Compound & Symmetry & Case & Theory & Remark & Result & experimental value \\
\hline
CsMnPdF5 & Imma & - & PBE+U & - & largest on-site spin moment 4.640 μB & - \\
GeSi5N8 & Pm & +3% biaxial strain in the (001) plane & DFT-PBEsol & - & hole conductivity effective mass (directional harmonic mean) 1.039 m0; strain energy per atom 25.12 meV/atom; direction-averaged in-plane stress σ$_{ip}$ (positive for tension) 12.17 GPa & - \\
nickel(IV) oxide & - & two-dimensional (2D) nanosheet, biaxial in-plane strain ε = +3% & hybrid DFT (HSE06) & doubtful: the step to a band edge, which was taken from another method's bands, may not hold here & theoretical bandgap 2.68 eV & - \\
NiAs-type IrSn & P6$_{3}$/mmc, #194 & - & PW91 & - & DOS near E$_{F}$ (about ±0.2 eV) 0.424 states/eV per atom; average v$_{F}$ 7.040 10⁵ m/s & - \\
Ba$_{2}$LaNbO$_{6}$ & Amm2, #38 & - & MACE-MPA-0 (machine-learned potential) & - & volume per atom 18.4 Å^3/atom & Ba2LaNbO6 (C2/m): volume 16.10 Å³/atom (diffraction) \\
Mn$_{3}$InC & Pm$\bar{3}$m, #221 & - & DFT-PBE & - & DOS near E$_{F}$ (about ±0.2 eV) 0.790 states/eV per atom; spin polarisation near the Fermi level -25.94 %; largest on-site spin moment 2.973 μB & - \\
MnCdPI & P3m1, #156 & - & DFT-PBEsol & - & magnetic moment 0.99 μ_B/atom & - \\
TiTaAl$_{4}$ & Amm2, #38 & - & DFT (LDA) & - & volume per atom 15.2 Å^3/atom & - \\
inverse perovskite Ba3PbO & Pm-3m & - & r²SCAN+D3(BJ) & - & volume per atom 32.6 Å^3/atom & volume 32.54 Å³/atom (diffraction) \\
La$_{2}$YLuO$_{6}$ & P3m1, #156 & ordered, space group P3m1, 10% unlike pairs & DFT-PBEsol & doubtful: it includes the strain energy of another functional's geometry & E$_{form}$ -3.47 eV/atom & - \\
HgZnC$_{2}$O$_{6}$ & R$\bar{3}$, #148 & - & DFT-PBE & - & volume per atom 11.3 Å^3/atom & - \\
CuAl & R-3m & - & DFT-PBEsol & - & θ$_{D}$ from elastic constants 400.2 K & - \\
MgCu$_{3}$O$_{4}$ & P$\bar{4}$3m, #215 & at p = 8 GPa & DFT-PBE & - & volume per atom 11.2 Å^3/atom & - \\
Pb3Zr2Te7 & I4/mmm & - & PET-OMat-S (machine-learned potential) & - & E$_{form}$ -0.34 eV/atom & - \\
In$_{4}$AlP$_{5}$ & R3m, #160 & +2% strain applied along the [0001] axis & GFN1-xTB (tight binding) & - & volume per atom 25.6 Å^3/atom & - \\
Zr$_{6}$AlSiC$_{4}$ & P$\bar{6}$m2, #187 & - & optB88-vdW & - & DOS near E$_{F}$ (about ±0.4 eV) 0.292 states/eV per atom & - \\
Sc$_{4}$AlGaN$_{6}$ & C2/m, #12 & - & SevenNet-l3i5 (machine-learned potential) & without LO-TO splitting & highest Γ-point phonon frequency 714 1/cm & - \\
21R-SiC & R3m & +1% biaxial strain in the (0001) plane & GFN1-xTB (tight binding) & - & theoretical minimum vertical band gap 2.943 eV & unstrained SiC (cubic, F-43m): smallest direct gap 6.0 eV (300 K) \\
W2SeTe3 & P-6m2 & - & PBE0@PBE & - & theoretical bandgap 1.47 eV & - \\
cubic Rb2SiF6 & Fm-3m & -0.5% uniaxial strain along [001] & DFT (r2SCAN) & without LO-TO splitting & highest Γ-point phonon frequency 728 1/cm & unstrained Rb2SiF6 (Fm-3m): highest zone-centre phonon 732 cm⁻¹ (powder, infrared absorption in Nujol mull) \\
delafossite CuRhO$_{2}$ & - & +1.6% strain applied along the [1$\bar{1}$00] axis & GLLB-SC & doubtful & hole conductivity effective mass (directional harmonic mean) 2.071 m0 & - \\
CrGe2S3 & Immm & +2.4% uniaxial strain along [001] & SevenNet-l3i5 (machine-learned potential) & doubtful: it relaxed to a cell whose proportions differ from the given one's by over 8% & volume per atom 18.6 Å^3/atom & - \\
AlLi & P-6m2 & - & DFT-PBEsol & without LO-TO splitting & highest Γ-point phonon frequency 407 1/cm & - \\
MnFeAgGe & F$\bar{4}$3m, #216 & - & DFT-PBEsol & - & magnetic moment 1.30 μ_B/atom & - \\
In$_{2}$Ga$_{6}$Se$_{5}$S$_{3}$ & P3m1, #156 & (0001) in-plane biaxial strain of -2.25% & r²SCAN+D3(BJ) & - & theoretical minimum vertical band gap 1.596 eV & - \\
Ge2SbBiSe5 & P3m1 & - & rev-vdW-DF2 & - & E$_{form}$ -0.29 eV/atom & - \\
Ge$_{2}$ZrTiO$_{6}$ & P4mm, #99 & - & SevenNet-l3i5 (machine-learned potential) & without LO-TO splitting & highest Γ-point phonon frequency 859 1/cm & - \\
SnGe$_{7}$Se$_{8}$ & Cm, #8 & (001) in-plane biaxial strain of +1.6% & r²SCAN+rVV10 & - & volume per atom 24.8 Å^3/atom & - \\
KBiHf$_{2}$O$_{6}$ & Pmm2, #25 & - & PET-OMAD-S+D3(BJ) (machine-learned potential) & - & volume per atom 13.7 Å^3/atom & - \\
PtNiGeSi & Pm, #6 & - & DFT-PBE & - & min. Pt–1NN distance 2.444 Å; maximum first-shell bond length around platinum 2.967 Å & - \\
triniobium octabromide & - & two-dimensional (2D) nanosheet & DFT (LDA) & - & theoretical bandgap 0.00 eV & - \\
cubic strontium hafnium oxide & - & at p = 4.5 GPa & rVV10 & - & Hill shear modulus 103.6 GPa; modulus of elasticity (Hill average) 261.1 GPa; elastic constant C$_{11}$ 378.7 GPa; elastic constant C$_{12}$ 82.54 GPa; elastic constant C$_{44}$ 81.29 GPa & SrHfO3 (orthorhombic perovskite, Pnma) at ambient pressure: shear modulus 87.9 GPa (ceramic, 298 K, 91% dense, ultrasonic pulse-echo), Young's modulus 220 GPa (ceramic, 298 K, 91% dense, ultrasonic pulse-echo) \\